DFT results

| formula | space group | system | theory | remark | result | expt. |
|---|---|---|---|---|---|---|
| TaAu3 | P-6m2 | - | MS2 | - | atomic volume 17.2 Å^3/atom | - |
| MgTi2Cu3 | P4/mmm | - | DFT (r2SCAN) | - | density 5.865 g cm⁻³; mean NN distance 2.645 angstrom; a-axis length 3.058 angstrom; length of lattice vector c 9.407 angstrom; average Cu-site bond length (12 nearest neighbors) 2.795 angstrom | - |
| Cs2KInBrCl3 | Pm | - | DFT-PBEsol | - | effective mass of electrons 0.64 m0 | - |
| LaIr2Zn2B | P4/mmm | - | MACE-MPA-0 (machine-learned potential) | - | ΔEf -0.56 eV/atom | - |
| MnCo | Pmma | - | PET-OMat-S (machine-learned potential) | - | atomic volume 10.4 Å^3/atom | - |
| BaAg2SiSe2Te2 | C2 | - | DFT (r2SCAN) | - | ΔEf -0.78 eV/atom | - |
| Zr3N2 | R-3m | at 4.5 GPa | DFT (r2SCAN) | doubtful: the average over energy may be far from the value at the Fermi level itself, and can even change the other way | density of states N(E) averaged over approximately EF ± 0.2 eV 0.425 states/eV per atom | - |
| CsAgAu2Se2 | C2/m | - | hybrid DFT (HSE06) | - | theoretical E_gap 2.34 eV | - |
| CsRbInGaO4 | I-4 | at 9 GPa | DFT-PBEsol | doubtful: two programs disagree under PBEsol | optical birefringence (extraordinary minus ordinary) -0.068 | - |
| Be2SSe | P-4m2 | -1% biaxial strain in the (100) plane | DFT (r2SCAN) | - | length of lattice vector c 4.967 angstrom; density 3.440 g cm⁻³; mean NN distance 2.141 angstrom; shortest bond length from Se to its first coordination sphere 2.197 angstrom; maximum distance from Se to its first-shell neighbors 2.208 angstrom; lattice strain perpendicular to the (100) planes 0.482 % | - |
| YZrF6 | Fm-3m | - | vdW-DF-cx | without LO-TO splitting | highest optical phonon frequency at Γ 547 cm^-1 | - |
| Mg2CdZnTe4 | R3m | - | MS0 | - | orientationally averaged effective hole mass (harmonic average) 0.322 m0 | - |
| tetragonal zirconium oxide | - | +3% uniaxial strain along [100] | HSE12 | - | theoretical E_gap 6.07 eV | unstrained ZrO2 (tetragonal, P42/nmc): band gap 5.8 eV |
| InGa2AlP4 | R3m | - | hybrid DFT (HSE06) | - | theoretical direct gap Eg,dir 1.896 eV | - |
| V2SiMoC4 | P3m1 | -1.5% biaxial strain in the (0001) plane, other dimensions held | PET-MAD-S 1.6 (machine-learned potential) | - | lowest zone-centre optic mode frequency (negative when imaginary) 77.81 cm^-1 | - |
| ZnCdHgO3 | P1 | - | DFT-PBEsol | - | B0 111 GPa | - |
| LaSe2 (lanthanum diselenide) | Immm | +2.25% biaxial strain in the (010) plane | r2SCAN+D3(BJ)-ATM | without LO-TO splitting | highest optical phonon frequency at Γ 286 cm^-1 | - |
| Be2ZnCdTe4 | Pm | - | DFT (r2SCAN) | - | ΔEf -0.48 eV/atom | - |
| HfSn2S3Se3 | R3 | - | DFT (LDA) | doubtful: the gap is so narrow that the bands may be inverted | effective mass of electrons 0.48 m0 | - |
| SrCu2SiS3Se | P1 | - | hybrid DFT (HSE06) | - | theoretical E_gap 2.62 eV | - |
| hexagonal iron germanide | - | -1.2% uniaxial strain along [1-100] | PBEsol+SOC | - | density of states N(E) averaged over approximately EF ± 0.2 eV 0.816 states/eV per atom; maximum atom-resolved spin moment 1.521 Bohr magnetons; largest single-atom μ_orb (magnitude) 0.047 Bohr magnetons | unstrained FeGe (P6/mmm): ordered moment 1.6 μB (single crystal, for Fe, 4.2 K, single-crystal neutron diffraction) |
| Lu3NbO7 | Cmcm | - | hybrid DFT (HSE06) | - | atomic volume 12.6 Å^3/atom | - |
| V3Pd6Zn2Cd | Cmmm | - | SevenNet-0 (machine-learned potential) | - | atomic volume 15.2 Å^3/atom | - |
| MnCo3Ga4 | P4/mmm | +1% uniaxial strain along [001] | hybrid DFT (HSE06) | - | density of states N(E) averaged over approximately EF ± 0.2 eV 0.296 states/eV per atom; spin polarisation of the electronic states near the Fermi level -27.02 %; maximum atom-resolved spin moment 4.239 Bohr magnetons; energy relative to the unstrained structure 0.887 meV atom⁻¹; uniaxial stress (tension positive) -1.344 GPa | - |
| NbCo4Al | F-43m | - | DFT-PBEsol | - | a-axis length 6.562 angstrom; density 8.359 g cm⁻³; mean NN distance 2.440 angstrom | - |
| ZrOsSi | P-62m | - | DFT-PBEsol | - | B0 227 GPa | - |
| LaCuIrP2 | I-4m2 | - | DFT-PBEsol | - | density of states N(E) averaged over approximately EF ± 0.2 eV 0.386 states/eV per atom; arithmetic mean of the Voigt and Reuss shear moduli 63.65 GPa; VRH Young's modulus 164.1 GPa; elastic modulus C11 227.1 GPa; elastic modulus C12 80.82 GPa; elastic modulus C13 99.98 GPa | - |
| IrAl5 | Pmmm | +0.8% biaxial strain in the (010) plane | DFT-PBEsol | - | atomic volume 15.1 Å^3/atom | - |
| WMo2STe3Se2 | Cm | +3% biaxial strain in the (001) plane | hybrid DFT (HSE06) | - | theoretical direct gap Eg,dir 1.381 eV | - |
| LiSrSb | P4/nmm | - | DFT-PBEsol | - | atomic volume 26.9 Å^3/atom | LiSrSb (Pnma): volume 27.29 Å³/atom (diffraction) |
| W2ReS5Te | Cm | - | r2SCAN+D3(BJ) | - | atomic volume 19.5 Å^3/atom | - |
| LaAuZn2Sn | I4mm | - | vdW-DF3-opt1 | - | density of states N(E) averaged over approximately EF ± 0.2 eV 0.412 states/eV per atom | - |